DFT results

Q: What does evGW@r2SCAN give for monoclinic LiNa₂SbSeS₃ [Cm]?
A: The calculated minimum direct energy gap is 3.990 eV.

Q: What does DFT (PBEsol) give for Sr2ScNbO6 [C2/m] (+2.4% shear strain between [001] and [010])?
A: The calculated minimum direct energy gap is 3.111 eV.

Task: estimate the DSH result for alpha-lithia.
Answer: calculated minimum direct energy gap 9.335 eV

Task: estimate the SCAN0 result for trigonal KLiZrF₆ [P312].
Answer: calculated minimum direct energy gap 10.74 eV

Task: estimate the HSE06 hybrid DFT result for rhombohedral GaAl₂BAs₄ [R3m] (lattice fixed to that of GaAl₂BP₄).
Answer: calculated minimum direct energy gap 1.401 eV

Task: estimate the RS-DDH result for rhombohedral Na₂Li₂CaP₂ [R3̄m] (ε = -2.4% along [11̄00], all other strain components zero).
Answer: calculated minimum direct energy gap 2.172 eV

Task: estimate the HSE06 hybrid DFT result for Pb2SeTe [R-3m].
Answer: calculated minimum direct energy gap 0.894 eV
Experimentally, PbSe0.5Te0.5 (alloy, Fm-3m) has a band gap of 0.3 eV (300 K, optical gap).

Task: estimate the r2SCAN meta-GGA result for orthorhombic GaB₂As₃ [Imm2] (lattice fixed to that of GaB₂P₃).
Answer: calculated minimum direct energy gap 0.805 eV

Task: estimate the GAM result for monoclinic CaScLiS₃ [C2/m].
Answer: calculated minimum direct energy gap 1.714 eV

Q: What does sX-LDA give for zinc blende gallium(III) antimonide [F4̄3m] (biaxially strained by +2.4% in the (111) plane) (remark: doubtful: the gap is so narrow that the bands may be crossed or inverted)?
A: The calculated minimum direct energy gap is 0.182 eV.
Experiment gives unstrained GaSb (zincblende, F-43m) a band gap of 0.81 eV (4 K).

Q: What does HSE06+D3 give for trigonal arsenic(III) selenide [P3̄m1] (under 4 GPa)?
A: The calculated minimum direct energy gap is 0.657 eV.
Measurements on As2Se3 (phase not stated) at ambient pressure find a smallest direct gap of 2.0 eV (single crystal, 300 K, optical absorption).

Q: What does HSE06+D3 give for monoclinic Au₂In₂Se₃S [Pm]?
A: The calculated minimum direct energy gap is 2.885 eV.

Task: estimate the GW (G0W0@r2SCAN) result for Li2SiS3 [Cc].
Answer: calculated minimum direct energy gap 5.120 eV

Task: estimate the HSE06 hybrid DFT result for orthorhombic RuGa₂ [Fddd].
Answer: calculated minimum direct energy gap 1.517 eV

Task: estimate the r2SCAN0 result for rhombohedral Cd₄Zn₃S₆Se [R3m] (under 1 GPa).
Answer: calculated minimum direct energy gap 2.738 eV

Task: estimate the DD-RSH-CAM result for In3AlS6 [Cm] (at 6 GPa) (remark: doubtful: the cell's symmetry or starting geometry may have kept it from a lower structure).
Answer: calculated minimum direct energy gap 1.722 eV

Task: estimate the optB86b-vdW result for Ga4Se3S5 [P1].
Answer: calculated minimum direct energy gap 0.923 eV

Q: What does HSE06 hybrid DFT give for MgAgP [P4/nmm]?
A: The calculated minimum direct energy gap is 0.225 eV.

Task: estimate the HSE06 hybrid DFT result for SrCaO2 [P4/mmm] (at 2 GPa).
Answer: calculated minimum direct energy gap 4.924 eV

Q: What does B1WC give for hexagonal KInO₂ [P6₃/mmc]?
A: The calculated minimum direct energy gap is 3.630 eV.

Q: What does HSE06+D3(BJ) give for trigonal HfSSe [P3m1] (+2% (0001) biaxial strain, out-of-plane dimension fixed)?
A: The calculated minimum direct energy gap is 1.908 eV, the strain energy is 9.309 meV atom⁻¹ and the average in-plane stress (σ_xx + σ_yy)/2 (tensile > 0) is 3.163 GPa.

Task: estimate the HSE06 hybrid DFT result for rhombohedral Pb₅STe₄ [R3̄m].
Answer: calculated minimum direct energy gap 1.077 eV

Q: What does HSE06 hybrid DFT give for orthorhombic In₂Ga₃As₅ [Imm2]?
A: The calculated minimum direct energy gap is 0.753 eV.
Experimentally, Ga0.6In0.4As (alloy, F-43m) has a band gap of 0.9 eV (polycrystal, direct, n-type, extrapolated to 0 K, optical absorption).

Q: What does GW (G0W0@HSE06) give for tetragonal Na₂CuPS₄ [I4̄2m]?
A: The calculated minimum direct energy gap is 3.394 eV.